First-principles data

PBE run on Ru2FeV (Fm-3m, No. 225) finished: formation energy per atom = -0.1 eV/atom
PBE run on K2La2Hf3O10 (I4/mmm, No. 139) finished: formation energy per atom = -3.2 eV/atom
rSCAN run on La5YO9 (R3) (remark: doubtful: it includes the strain energy of another functional's geometry) finished: formation energy per atom = -3.8 eV/atom
PBEsol run on rutile germania (P42/mnm, No. 136) (remark: doubtful) finished: formation energy per atom = -1.8 eV/atom [observed: formation enthalpy = -580.1 kJ/mol, or -2.004 eV/atom (298.15 K)]
PBE run on nickel monosilicide (Pmmn, No. 59) finished: formation energy per atom = -0.5 eV/atom [observed: NiSi (Pnma): formation enthalpy = -86.3 kJ/mol]
LDA run on GeBi4Te7 (P-3m1) finished: formation energy per atom = -0.2 eV/atom [observed: formation enthalpy = -231.7 kJ/mol (powder, 298 K, EMF of concentration cells)]
LDA run on ordered In0.5Ga0.5S0.5Se0.5 (P-6m2, No. 187) finished: formation energy per atom = -0.6 eV/atom
PBE run on BiAuNiSn (P3m1, No. 156) finished: formation energy per atom = -0.1 eV/atom
PET-OMat-S (machine-learned potential) run on Al2InN3 (I4/mmm, No. 139) finished: formation energy per atom = -0.5 eV/atom
PET-OMat-S (machine-learned potential) run on ordered GaP0.25As0.75 (I-42m, No. 121) finished: formation energy per atom = -0.4 eV/atom
PBE run on SrAl2ZrO6 (P-3m1, No. 164) finished: formation energy per atom = -2.9 eV/atom
PBE run on tantala (Cmmm, No. 65) finished: formation energy per atom = -2.9 eV/atom [observed: Ta2O5 (phase not stated): formation enthalpy = -2090.9 kJ/mol, or -3.0958 eV/atom (298 K)]